Simulation summary

| Crystal | Symmetry | System | Method | Remark | Result | experiment |
|---|---|---|---|---|---|---|
| β-Mg₂Si | - | - | DFT (r2SCAN) | - | a-axis length 6.338 angstrom; theoretical density 2.001 g/cm³; average nearest-neighbor distance ⟨dNN⟩ 2.744 angstrom; minimum atomic pair distance r_min 2.744 angstrom | a = 6.338 Å (cubic), density 1.99 g/cm³ (antifluorite) |
| PtPd₃Sb | C2/m | Pd-site Ag (AgPd) (next to 6 Pd, 1 Pt and 5 Sb), 1 in 18 | DFT-PBEsol | - | a-axis length 8.797 angstrom; lattice parameter b 4.013 angstrom; c-axis length 9.050 angstrom; average nearest-neighbor distance at the 12-coordinate dopant site 2.900 angstrom; volume change per atom 0.526 % | - |
| Nb3Se | Pm-3n | - | DFT (r2SCAN) | - | a-axis length 5.141 angstrom; theoretical density 8.743 g/cm³; average nearest-neighbor distance ⟨dNN⟩ 2.646 angstrom; mean bond length at the Se site for 12-fold coordination 2.874 angstrom | - |
| Ta₄Nb₃N₇ | P6̄m2 | - | DFT (r2SCAN) | - | a-axis length 2.944 angstrom; c-axis length 20.17 angstrom | - |
| Hf₂Ta₅C₇ | R3̄m | C-site B (BC) (site 4 of 4), 14.3% B | DFT (r2SCAN) | - | a-axis length 3.200 angstrom; c-axis length 54.90 angstrom; average nearest-neighbor distance at the 6-coordinate dopant site 2.270 angstrom; volume change per atom 1.194 % | - |
| Zn₂SiO₄-I | - | Zn-site Al (AlZn) (site 1 of 2), 1 in 12 | DFT (r2SCAN) | - | a-axis length 13.95 angstrom; c-axis length 9.293 angstrom; average nearest-neighbor distance at the 4-coordinate dopant site 1.792 angstrom; volume change per atom -0.040 % | - |
| Ag₅Cu₃ | P4/mmm | Ag-site Pb (PbAg) (site 2 of 3), 1 in 20 | DFT (r2SCAN) | - | a-axis length 2.904 angstrom; c-axis length 14.62 angstrom; average nearest-neighbor distance at the 13-coordinate dopant site 2.938 angstrom; volume change per atom 1.997 % | - |
| Y₁₀Ga₃As₃ | P6̄2m | Y-site Hf (HfY) (8-fold site), 5% Hf | DFT (r2SCAN) | - | a-axis length 8.471 angstrom; c-axis length 6.380 angstrom; average nearest-neighbor distance at the 8-coordinate dopant site 3.014 angstrom; volume change per atom -1.560 % | - |
| K₂CuVSe₄ | Fddd | - | DFT (r2SCAN) | - | a-axis length 5.609 angstrom; lattice parameter b 13.40 angstrom; c-axis length 23.58 angstrom; theoretical density 3.810 g/cm³; average nearest-neighbor distance ⟨dNN⟩ 2.583 angstrom; minimum atomic pair distance r_min 2.295 angstrom | a = 5.631, b = 13.264, c = 23.468 Å (293 K, X-ray diffraction, on the paper's own axes) |
| Ti₂Nb₄Co₇ | R3m | Ti-site Ta (TaTi) (15-fold site), 1 in 8 | DFT (r2SCAN) | - | a-axis length 4.845 angstrom; c-axis length 26.14 angstrom; average nearest-neighbor distance at the 15-coordinate dopant site 2.908 angstrom; volume change per atom 0.205 % | - |
| LaSc2NO2 | P-3m1 | - | DFT (r2SCAN) | - | a-axis length 3.238 angstrom; c-axis length 8.526 angstrom; theoretical density 5.895 g/cm³; average nearest-neighbor distance ⟨dNN⟩ 2.274 angstrom; minimum atomic pair distance r_min 2.187 angstrom | - |
| Zr₅Fe₂Pd | I4/mcm | - | DFT (r2SCAN) | - | a-axis length 7.271 angstrom; c-axis length 11.24 angstrom | - |
| Fe₃Co₅ | P3m1 | Co-site Au (AuCo) (site 1 of 5), 20% Au | DFT (r2SCAN) | - | a-axis length 2.636 angstrom; c-axis length 16.42 angstrom; average nearest-neighbor distance at the 12-coordinate dopant site 2.719 angstrom; volume change per atom 10.13 % | - |
| RuCoNiAl₃ | P3m1 | - | DFT (r2SCAN) | - | a-axis length 4.088 angstrom; c-axis length 5.017 angstrom | - |
| DyNi₄Cd | F4̄3m | Dy-site Er (ErDy), 1 in 4 | DFT-PBEsol | not the ground state | a-axis length 6.904 angstrom; average nearest-neighbor distance at the 16-coordinate dopant site 2.896 angstrom; volume change per atom -0.093 % | - |
| Ti₅B₃Si₂ | C2/m | - | DFT (r2SCAN) | - | a-axis length 5.445 angstrom; lattice parameter b 3.150 angstrom; c-axis length 15.77 angstrom; theoretical density 4.052 g/cm³; average nearest-neighbor distance ⟨dNN⟩ 2.303 angstrom; mean bond length at the B site for 6-fold coordination 2.218 angstrom | - |
| ferroelectric LiNbO₃ | - | O-site Se (SeO), 1 in 24 | DFT (r2SCAN) | - | a-axis length 5.264 angstrom; c-axis length 14.16 angstrom; average nearest-neighbor distance at the 4-coordinate dopant site 2.453 angstrom; volume change per atom 5.534 % | - |
| Fe₂CoPt₇Ni₄ | P4mm | Ni-site Cu (CuNi) (site 3 of 4), 12.5% Cu | DFT-PBEsol | - | a-axis length 2.681 angstrom; c-axis length 25.43 angstrom; average nearest-neighbor distance at the 12-coordinate dopant site 2.642 angstrom; volume change per atom 0.305 % | - |
| SnGe₃Te₄ | R3m | Sn-site Sb (SbSn), 1 in 4 | DFT (r2SCAN) | - | a-axis length 8.480 angstrom; c-axis length 11.43 angstrom; average nearest-neighbor distance at the 6-coordinate dopant site 3.105 angstrom; volume change per atom -0.248 % | - |
| scheelite-type YVO₄ | - | vanadium-site Li (Li_V), 1 in 8 | hybrid DFT (HSE06) | - | a-axis length 5.043 angstrom; c-axis length 11.23 angstrom; average nearest-neighbor distance at the 4-coordinate dopant site 1.923 angstrom; volume change per atom 1.345 % | - |
| RbBrCl2 | R-3m | I substituting for Br, 1 in 12 | DFT (r2SCAN) | - | a-axis length 6.054 angstrom; c-axis length 11.72 angstrom; average nearest-neighbor distance at the 2-coordinate dopant site 2.548 angstrom; volume change per atom 0.888 % | - |
| SnGe2C | P-6m2 | - | DFT (r2SCAN) | - | a-axis length 3.779 angstrom; c-axis length 12.55 angstrom | - |
| C40 CrSi₂ | - | Cr-site W (WCr), 1 in 9 | DFT (r2SCAN) | - | a-axis length 4.398 angstrom; c-axis length 6.348 angstrom; average nearest-neighbor distance at the 10-coordinate dopant site 2.552 angstrom; volume change per atom 1.998 % | - |
| MnFe₇ | P4/mmm | Mn-site Cu (CuMn), 1 in 4 | DFT-PBEsol | - | a-axis length 3.942 angstrom; c-axis length 5.569 angstrom; average nearest-neighbor distance at the 8-coordinate dopant site 2.437 angstrom; volume change per atom 0.227 % | - |
| NbW₃S₂Se₆ | Imm2 | - | r²SCAN+D3(BJ) | - | a-axis length 3.307 angstrom; lattice parameter b 25.54 angstrom; c-axis length 5.730 angstrom | - |
| hexagonal YGaO₃ | P6₃cm | Ga-site Mn (MnGa), 1 in 6 | hybrid DFT (HSE06) | - | a-axis length 6.062 angstrom; c-axis length 11.56 angstrom; average nearest-neighbor distance at the 5-coordinate dopant site 1.988 angstrom; volume change per atom 0.133 % | - |
| Y4SiSbTe2 | P2/m | - | DFT (r2SCAN) | - | a-axis length 7.494 angstrom; lattice parameter b 4.301 angstrom; c-axis length 7.537 angstrom | - |
| Pd6Au2Ag | C2/m | - | DFT (r2SCAN) | - | a-axis length 8.950 angstrom; lattice parameter b 3.933 angstrom; c-axis length 8.464 angstrom; theoretical density 13.39 g/cm³; average nearest-neighbor distance ⟨dNN⟩ 2.789 angstrom; angle β between the conventional lattice vectors a and c 108.3 ° | - |
| La₂Ir₄CuP₃ | P4̄m2 | La-site Lu (LuLa), 1 in 6 | DFT (r2SCAN) | - | a-axis length 4.119 angstrom; c-axis length 9.878 angstrom; average nearest-neighbor distance at the 16-coordinate dopant site 3.140 angstrom; volume change per atom -1.246 % | - |
| stannite-type Cu₂HgSnSe₄ | - | - | DFT (r2SCAN) | - | a-axis length 5.868 angstrom; c-axis length 11.48 angstrom; theoretical density 6.402 g/cm³; average nearest-neighbor distance ⟨dNN⟩ 2.474 angstrom; mean bond length at the Se site for 4-fold coordination 2.528 angstrom | a = 5.83 Å, density 6.45 g/cm³ (tetragonal) |
| Ti₄Rh₅Cu | P4/mmm | Cu-site Ni (NiCu), 1 in 4 | DFT-PBEsol | - | a-axis length 3.114 angstrom; c-axis length 14.48 angstrom; average nearest-neighbor distance at the 10-coordinate dopant site 2.621 angstrom; volume change per atom -0.113 % | - |
| Mg₄Sc₅Au | P4/mmm | Mg-site Al (AlMg) (8-fold site), 1 in 16 | DFT (r2SCAN) | - | a-axis length 3.532 angstrom; c-axis length 17.66 angstrom; average nearest-neighbor distance at the 8-coordinate dopant site 3.005 angstrom; volume change per atom -1.020 % | - |